Simulation summary

MACE-MPA-0 (machine-learned potential) predicts that rhombohedral TiTa₂Nb₃C₃ (R3) has a lowest optical phonon frequency at Γ (imaginary shown as negative) of 126.2 cm-1. r2SCAN+SOC predicts that monoclinic Cs₃RbLi₂P₂ (Pm) (remark: doubtful) has a directionally averaged hole effective mass (harmonic mean) of 1.763 mₑ. optB88-vdW gives CaLaPt2As2 (P-3m1) an E_form of -1.15 eV per atom. rev-vdW-DF2 predicts that orthorhombic BaAsF (Cmcm) ((001) in-plane biaxial strain of +1%) has a ΔE vs. the undeformed cell of 1.435 meV/atom and a ⟨σ∥⟩ (tension positive) of 0.894 GPa. r²SCAN predicts that rhombohedral AgGaTe₂ (R3m) (fixed AgInTe₂ cell) has a lowest optical phonon frequency at Γ (imaginary shown as negative) of 36.38 cm-1. PBEsol gives monoclinic Cs₂OsO₂F₄ (C2/m) (-1.2% [001] uniaxial strain) (remark: doubtful) an average electronic part of the relative permittivity of 2.787 and a static refractive index n(0) averaged over directions of 1.669. r²SCAN predicts that alpha-Li₂O (remark: without LO-TO splitting) has a highest Γ-point phonon frequency of 546 cm-1. Measurements on Li2O (Fm-3m) find a highest zone-centre phonon of 520 cm⁻¹ (antifluorite, powder, Raman spectroscopy). HISS+SOC gives rhombohedral InGa₃AlAs₅ (R3m) a calculated lowest direct bandgap of 1.105 eV.